Computed values

When EuPS3 (P21/c) is calculated with r²SCAN, the average on-site IFC (Eu) is 64 N/m, the average on-site IFC (P) is 383 N/m and the average on-site IFC (S) is 144 N/m.

We ran r2SCAN+rVV10 on pilsenite (Bi₄Te₃) (R-3m) (at 300 K) (remark: Its ground state's k-mesh showed a gap that its calculated bands lack, so these runs had an insulator's smearing and k-points, and their numbers may be far off) and found that its frequency ω at which the normalized cumulative κL reaches 50% is 31 cm^-1 and its frequency ω at which the normalized cumulative κL reaches 90% is 57 cm^-1.

When Fe₅SiB₂ (I4/mcm) is calculated with r²SCAN, the high-frequency edge of the phonon DOS is 639 cm^-1, the arithmetic mean of the phonon frequencies is 320 cm^-1, the θD (from mean phonon frequency) is 613 K, the widest gap in the phonon density of states is 77 cm^-1, the ZPE is 59.4 meV/atom and the specific heat at constant volume at 298 K is 0.490 J/g·K.

We ran r²SCAN on BeSiAsP (Cc) (remark: without LO-TO splitting) and found that its maximum zone-center phonon frequency (no LO-TO splitting) is 582 cm^-1.

We ran r²SCAN on ZnAlPS (R3m) and found that its fixed-lattice dE_VBM/dT at room temperature is 0.25 meV/K, its VBM ZPR (fixed lattice) is 71 meV and its VB edge energy shift ΔEv at room temperature excluding lattice expansion is 118 meV.

We ran r²SCAN on Mg₃V₂O₈ (Cmce) (at 600 K) and found that its lattice thermal conductivity κL in the a direction is 4.8 W/mK, its lattice thermal conductivity along [010] is 4.4 W/mK and its κL along c is 5.2 W/mK.

When Sm₃MnGaS₇ (P6₃) (at 300 K) is calculated with r²SCAN, the median free path of the heat carriers is 48 nm, the median vg (heat carriers) is 2.4 km s⁻¹ and the median τph (heat carriers) is 15 ps.

When β-Cu₂V₂O₇ is calculated with PBEsol+U, the strongest infrared line wavenumber is 755 cm^-1, the IR intensity of the most intense mode is 3519 km/mol, the total IR intensity is 11223 km/mol and the maximum polar-mode LO frequency ωLO is 1005 cm^-1.

We ran r²SCAN on CuScS₂ (P3m1) and found that its static dielectric constant is 18.1.

Measurements on Ba3CaNb2O9 (P-3m1) find a static permittivity of 43 (powder, microwave dielectric measurement). We ran r²SCAN on 1:2 ordered perovskite Ba₃CaNb₂O₉ and found that its static dielectric constant is 80.2.

Experimentally, Rb (Im-3m) has a resistivity of 12.5 μΩ cm (bcc, 293 K). We ran r²SCAN on Rb (Im-3m) and found that its electron-phonon resistivity at 300 K is 4.9 μΩ-cm.

We ran r²SCAN on YNi₂Ge₂ (I4/mmm) and found that its electron-phonon resistivity at 300 K is 22.0 μΩ-cm.

When electrons in the conduction band of ordered InTe₀.₅S₂.₅ (P1) is calculated with HSE06 with spin–orbit coupling, the maximum S²σ/τ at room temperature is 8.0 ×10¹⁰ W/(m K² s), the maximum S²σ/τ at 600 K is 19 ×10¹⁰ W/(m K² s) and the maximum S²σ/τ at 900 K is 28 ×10¹⁰ W/(m K² s).

When valence-band holes in Mg(BF₄)₂ (C2/m) is calculated with r2SCAN with spin–orbit coupling (remark: The holes are so heavy that they may hop rather than move in bands, which the calculation assumes), the thermoelectric power at 600 K and a carrier density of 1e+18 cm⁻³ is 865 μV/K, the thermoelectric power at 600 K and a carrier density of 1e+19 cm⁻³ is 667 μV/K, the thermoelectric power at 600 K and a carrier density of 1e+20 cm⁻³ is 469 μV/K and the thermoelectric power at 600 K and a carrier density of 1e+21 cm⁻³ is 272 μV/K.

When electrons in the conduction band of β-SrSi₂ is calculated with HSE06 with spin–orbit coupling, the thermoelectric power at 600 K and a carrier density of 1e+18 cm⁻³ is -3 μV/K, the thermoelectric power at 600 K and a carrier density of 1e+19 cm⁻³ is -3 μV/K, the thermoelectric power at 600 K and a carrier density of 1e+20 cm⁻³ is -3 μV/K and the thermoelectric power at 600 K and a carrier density of 1e+21 cm⁻³ is -3 μV/K.

We ran r²SCAN on LiGdO₂ (Pnma) and found that its vib. free energy (50 K) is 60 meV/atom, its vib. free energy (100 K) is 58 meV/atom, its vib. free energy (200 K) is 49 meV/atom, its vib. free energy (298 K) is 31 meV/atom, its vib. free energy (600 K) is -60 meV/atom and its vib. free energy (1000 K) is -237 meV/atom.